Computed values

formula, symmetry, method, remark, result, experiment
tetragonal MnCs2Cl4Br2, "I4/mmm, no. 139", r2SCAN meta-GGA, -, largest spin moment on one atom 3.076 μB, -
triclinic nickel(II) tungstate (NiWO4), "P-1, no. 2", r2SCAN meta-GGA, not the ground state, volume 11 Å³/atom, NiWO4 (P2/c): volume = 10.65 Å³/atom (diffraction)